First-principles data

formula  space group  system  experiment  theory  result
orthorhombic Mg(ClO2)2 (magnesium chlorite)  No. 68  -  -  r2SCAN+rVV10  volume 12.8 Å³ per atom
Li2RhSb  F-43m  pH: 7  -  a Pourbaix diagram (r2SCAN, with tabulated energies of ions and oxides)  driving force to decompose in water at pH 7 and 0 V 1.15 eV per atom; share of its atoms other than O and H that dissolve or leave as gas at pH 7 and 0 V 50 %; volume of the solids with oxygen that it turns into at pH 7 and 0 V, over its own 0.0
monoclinic Sr2BiNbO6  No. 14  -  -  r²SCAN  formation energy -2.69 eV per atom
tetragonal Zr2PtGa2  No. 127  -  -  r²SCAN  density 9.63 g/cm³; energy above competing phases 19 meV/atom; cohesive energy 5.47 eV/atom; states at Fermi level 0.33 per eV per atom
monoclinic LiAs3O4Cl2  No. 9  -  -  HSE06  theoretical least direct gap 4.36 eV
NbSBr2  C2  -  -  r2SCAN+D4  electron effective mass 2.05 electron masses
AgIn2SbBr6  Fm-3m  -  -  r2SCAN+rVV10  formation energy -0.58 eV per atom
orthorhombic KAgBi2S4  No. 36  -  -  HSE06  theoretical least direct gap 1.66 eV
rhombohedral Co2(CN2)3  No. 167  -  -  HSE06, on the structure from r2SCAN, of the electrons alone, at long wavelengths  refractive index in HSE06 2.815; birefringence in HSE06 1.550
Cs2TeO4  P4122  -  -  DD-r2SCANH with spin-orbit coupling  theoretical band gap 5.75 eV
orthorhombic NaSnTeI  No. 25  -  -  r2SCAN+rVV10  volume 32.7 Å³ per atom
Ba3SnSe3S  R3m  -  -  r²SCAN  magnetic moment 0.00 μB per atom
L12 ZrIr3  Pm-3m  -  -  phonons alone in r2SCAN, at 300 K  mean free path of electrons at 300 K in r2SCAN 11.1 nm
tetragonal YBe2Al2  No. 139  -  -  PBEsol, quasi-harmonic to first order  mean linear thermal expansion at 300 K by PBEsol 10.6 10⁻⁶/K; mean linear thermal expansion from 300 to 1000 K by PBEsol 12.1 10⁻⁶/K; mean Grüneisen parameter at 300 K by PBEsol 1.32; thermal pressure coefficient at 300 K by PBEsol 2.90 MPa/K; thermal expansion along a at 300 K by PBEsol 12.1 10⁻⁶/K; thermal expansion along b at 300 K by PBEsol 12.1 10⁻⁶/K
RaZnPF  P4/nmm  -  -  r²SCAN  magnetic moment 0.00 μB per atom
cubic SrPd  No. 225  spin-paired calculation  -  r²SCAN  volume 29.2 Å³ per atom
monoclinic YCBr  No. 12  -  -  r2SCAN+rVV10  spin polarisation of the current, negative for the minority spin 0.0 %; root-mean-square Fermi velocity 7.08 10⁵ m/s; resistivity times mean free path 25.6 10⁻¹⁶ Ω m²; resistivity times mean free path, along the best axis 13.6 10⁻¹⁶ Ω m²; highest plasma frequency of any direction 5.25 eV; mean plasma frequency within the layers 4.65 eV
rhombohedral Ta2CN  No. 166  -  -  r²SCAN  mean ε2 of the transitions between bands from 800 to 2500 nm 13.3; mean absorption of a small sphere in water from 700 to 1350 nm 2.9 μm² per μm³; mean absorption of a small sphere in water from 400 to 700 nm 19.1 μm² per μm³
orthorhombic Cs3AuTe2  No. 72  -  -  r2SCAN+rVV10  density 4.55 g/cm³; cohesive energy 2.79 eV/atom
orthorhombic CsCuZrSe3  No. 63  -  -  r2SCAN, of the electrons alone  birefringence 1.036; refractive index 2.914
monoclinic Sr3RuRh5P6  No. 5  -  -  PBEsol  phonon-limited resistivity at 300 K 226.1 μΩ cm
Li3NbO3  P-6m2  -  -  r²SCAN  volume 9.6 Å³ per atom
rhombohedral Ca2NH (calcium nitride hydride)  No. 166  -  -  r²SCAN  magnetic moment 0.00 μB per atom
cinnabar-type mercury telluride  -  -  HgTe (F-43m): band gap 0 eV (a semimetal, at an unstated temperature)  HSE06  theoretical least direct gap 1.19 eV